DFT results

- Pb3S2Se (Cmcm): GGA-PBEsol (remark: doubtful) lattice constant a 13.81 Å, lattice constant b 9.328 Å
- AsAuBa2 (Fm-3m): BEEF-vdW volume 33 Å³/atom
- Ag2HfIr (P4/mmm): r²SCAN density of states within about 0.2 eV of the Fermi level 0.726 states/eV per atom, mean Fermi velocity 3.765 10⁵ m/s, Drude plasma energy (mean over directions) 4.798 eV, Drude plasma energy (in the basal plane) 5.014 eV, Drude plasma energy (along c) 4.333 eV, resistivity times mean free path, ρλ (mean over directions) 10.90 10⁻¹⁶ Ω m²
- Be2CdTe6Zn3 (P3m1), applied [1-100]–[11-20] shear of +4.5%: GGA-PBEsol (remark: without LO-TO splitting) highest zone-center phonon 483 cm-1
- τ-manganese aluminum (P4/mmm): rSCAN magnetic moment 1.3 μB/atom
- γ-N3Nb4 (I4/mmm): GGA-PBEsol formation energy -1.2 eV/atom
- AgCuPS4 (I-4), (001) plane strained biaxially by -1.5%: GGA-PBEsol density of states within about 0.2 eV of the Fermi level 0.747 states/eV per atom, energy relative to the unstrained cell 1.256 meV/atom, mean in-plane stress, positive in tension -0.486 GPa
- Cs2Hg3S8Zr2 (P-1): HSE volume 31 Å³/atom
- InKSe4TaTl (I222): r2SCAN+D3(BJ) electron effective mass 1.02 m_e
- C54 TiGe2 (Fddd), +1% biaxial strain in the (001) plane, other dimensions held: PET-MAD-S 1.6 (machine-learned potential) (remark: without LO-TO splitting) highest zone-center phonon 304 cm-1
- AgK2O2Rb3Te (P-4m2): HSE volume 33 Å³/atom
- Au2Ag2In3Sn5 (Fmm2): HSE volume 25 Å³/atom
- cobalt distannide (Fm-3m), (001) plane strained biaxially by -1%: r²SCAN density of states within about 0.2 eV of the Fermi level 0.543 states/eV per atom, mean Fermi velocity 5.995 10⁵ m/s, energy relative to the unstrained cell 2.363 meV/atom, mean in-plane stress, positive in tension -1.990 GPa
- Cu2GaSr (C2/m): GGA-PBEsol formation energy -0.2 eV/atom
- Ba2F2MgTe2 (P-4m2): SevenNet-0 (machine-learned potential) bulk modulus 38 GPa
- Cu3IrMg6Rh2 (C2/m): HSE volume 15 Å³/atom
- GaInS2Te (Cc): r²SCAN formation energy -0.7 eV/atom
- Al2LaMgPt2 (P-3m1): LDA density of states within about 0.2 eV of the Fermi level 0.609 states/eV per atom
- MgNi4Sb (C2/m): GGA-PBEsol (remark: without LO-TO splitting) highest zone-center phonon 365 cm-1
- Al5Nb3 (Fmm2): AM05 density of states within about 0.2 eV of the Fermi level 0.680 states/eV per atom
- HZO (I-4m2): LDA (remark: doubtful: it includes the strain energy of another functional's geometry) formation energy -3.8 eV/atom
- PdTi4Zn (Cmmm): WC (remark: doubtful: the average over energy may be far from the value at the Fermi level itself, and can even change the other way) density of states within about 0.2 eV of the Fermi level 0.659 states/eV per atom
- As4Ga5N (Imm2): GGA-PBEsol formation energy -0.2 eV/atom
- B12CSi (R3m): HSE volume 8 Å³/atom
- NTaV2 (C2/m): GGA-PBEsol density of states within about 0.2 eV of the Fermi level 0.584 states/eV per atom, mean Fermi velocity 3.261 10⁵ m/s, shear modulus (Hill average) 117.2 GPa, Young's modulus (Hill average) 304.4 GPa, Poisson's ratio (Hill average) 0.299, longitudinal speed of sound in a polycrystal 6.339 km/s
- AgLa5S8 (F-43m): HISS volume 30 Å³/atom
- BaCrF6 (R-3): HSE volume 19 Å³/atom [observed: BaCrF6 (R-3m): volume = 13.83 Å³/atom (diffraction)]
- germanium monoxide (P63mc): r2SCAN+rVV10 (remark: without LO-TO splitting) highest zone-center phonon 645 cm-1
- CoMo2Pt (Pmm2): GGA-PBEsol volume 14 Å³/atom
- O8P2SrTa (C2/m), (001) plane strained biaxially by +2%: WC density of states within about 0.4 eV of the Fermi level 0.385 states/eV per atom
- As2NiPdZn2 (P-4m2): HSE12s lowest optical phonon at the zone centre (negative if imaginary) 71.66 cm⁻¹
- Ag10AuPt (Fmmm), (100) plane strained biaxially by +1.5%: r²SCAN longest distance from Au to its first shell of neighbours 2.938 Å, strain normal to the (100) plane -1.320 %